DFT (LDA) run on RbGaBrCl2 (P1, No. 1) finished: atomic volume = 30.0 Å3/atom
vdW-DF2 run on B2 YCd (Pm-3m) finished: atomic volume = 27.5 Å3/atom [expt.: volume = 25.72 Å³/atom (diffraction)]
r2SCAN+D4 run on BaMg2P2O8 (P-3) finished: atomic volume = 15.2 Å3/atom
DFT (r2SCAN) run on Ti3VIn2 (P4/mmm, No. 123), at p = 10 GPa finished: atomic volume = 16.4 Å3/atom
PET-MAD-S 1.6 (machine-learned potential) run on inverse perovskite Ca3SnO finished: atomic volume = 22.4 Å3/atom [expt.: volume = 22.59 Å³/atom (diffraction)]
DFT (PBEsol) run on Zn4Cu4As3P (I4mm) finished: atomic volume = 14.8 Å3/atom
optB88-vdW run on Na4RaP2 (R-3m, No. 166) finished: atomic volume = 26.1 Å3/atom
PET-OMat-S (machine-learned potential) run on ordered SnSe0.75S0.25 (Cm, No. 8) finished: atomic volume = 34.9 Å3/atom
DFT (r2SCAN) run on Na2YInO4 (P2/m, No. 10) finished: atomic volume = 13.1 Å3/atom
r2SCAN+rVV10 run on Hg2MgSe2Te (Immm) finished: atomic volume = 24.1 Å3/atom
hybrid DFT (HSE06) run on NiAuPb2 (P-3m1, No. 164), under biaxial strain of -3.6% in the (10-10) plane finished: atomic volume = 21.2 Å3/atom
PBEsol+U run on BaCaMo2O8 (I-4, No. 82) finished: atomic volume = 14.5 Å3/atom